DFT results

TlCdInI2Br4 (C2, no. 5) / HSE06 hybrid DFT / calculated smallest direct gap: 3.143 eV
BaCN2 (R-3m, no. 166), +0.5% (0001) biaxial strain / LC-ωPBE / calculated smallest direct gap: 10.33 eV
GaBPSb (I2_12_12_1, no. 24) / DFT (PBEsol) (remark: doubtful: the gap is so narrow that the bands may be crossed or inverted) / calculated smallest direct gap: 0.147 eV
Cs2CdS2 (Ibam, no. 72) / DFT-LDA / calculated smallest direct gap: 2.270 eV
Mg2ZnSe2Te (I-4m2, no. 119) / HSEsol / calculated smallest direct gap: 2.473 eV
SnWS4 (R3m) / r2SCANh+SOC / calculated smallest direct gap: 1.292 eV
LiCa2PSe (P4/mmm), -1.5% biaxial strain in the (001) plane / TASK / calculated smallest direct gap: 2.948 eV
C5P4 (R3c, no. 161) / PBEsol+D3(BJ) / calculated smallest direct gap: 2.638 eV
MgCdSe2 (Pmn2_1, no. 31) / DFT-LDA / calculated smallest direct gap: 0.918 eV
Pb2GeSSe2 (Imm2) / HSE06 hybrid DFT / calculated smallest direct gap: 0.795 eV
BiNbO4 (C2/c), -2% biaxial strain in the (001) plane / vdW-DF-cx / calculated smallest direct gap: 2.670 eV; vs experiment: BiNbO4 (P-1): optical gap = 3.36 eV (at an unstated temperature, by diffuse reflectance, on a polycrystal)
PbMg3SeTe3 (Pmm2, no. 25) / HSE06 hybrid DFT / calculated smallest direct gap: 2.474 eV
In3GaP3As (Pm, no. 6), -1.5% (001) biaxial strain / SCAN / calculated smallest direct gap: 0.754 eV
CsKAg2O4 (C2, no. 5), -3% (001) biaxial strain / r2SCAN meta-GGA / calculated smallest direct gap: 1.731 eV
CdBe7S5Se3 (P3m1, no. 156) / r2SCAN+D3(BJ)-ATM / calculated smallest direct gap: 2.387 eV
KScSe2 (P-3m1) / DD-RSH-CAM / calculated smallest direct gap: 3.330 eV
CdGeBr6 (R-3, no. 148), fixed CdSiBr6 cell / HSE06 hybrid DFT / calculated smallest direct gap: 1.625 eV
Be2SnGeP4 (I-4, no. 82), -0.5% (001) biaxial strain / TASK / calculated smallest direct gap: 1.705 eV
InAl2N3 (P-3m1), at 6 GPa / TM / calculated smallest direct gap: 3.183 eV
MgHg3S4 (P-43m, no. 215) / Hartree-Fock / calculated smallest direct gap: 7.411 eV
LaSbO3 (R3m, no. 160) / HSE06 hybrid DFT / calculated smallest direct gap: 4.904 eV
KClF6 (R-3, no. 148), under uniaxial strain of +2.25% in the [11-20] direction / HISS / calculated smallest direct gap: 4.903 eV
AlAsSiSe (P3m1, no. 156), +2% [11-20] uniaxial strain, lateral dimensions fixed / HSE06+D3 / calculated smallest direct gap: 2.150 eV / energy relative to the unstrained cell: 3.535 meV/atom / uniaxial stress, positive in tension: 2.292 GPa
SrTiP2O8 (C2/m) / HISS / calculated smallest direct gap: 5.178 eV
CaLaS2F (P4/nmm, no. 129) / HISS+SOC / calculated smallest direct gap: 1.247 eV / hole mass (harmonic mean over directions): 1.226 m_e
Sn4TiS4Se6 (P3m1), at 1 GPa / MGGAC / calculated smallest direct gap: 0.860 eV
Zn5Se4Te (I-4m2), +2% biaxial strain in the (100) plane / DFT (PBEsol) / calculated smallest direct gap: 0.727 eV
NaAl2S3I (Cm), -2.25% biaxial strain in the (001) plane / mBEEF (remark: doubtful: the cell may not be fully relaxed) / calculated smallest direct gap: 3.304 eV
CdAl2O4 (Pnma, no. 62) / HSE06 hybrid DFT / calculated smallest direct gap: 4.447 eV
CdSn2I6 (C2/m, no. 12), under uniaxial strain of -1% in the [100] direction / HISS / calculated smallest direct gap: 2.742 eV
BaSr2S3 (Immm) / WC / calculated smallest direct gap: 1.770 eV
ScInAl2O6 (P-3m1) / HISS / calculated smallest direct gap: 6.092 eV / hole mass (harmonic mean over directions): 1.530 m_e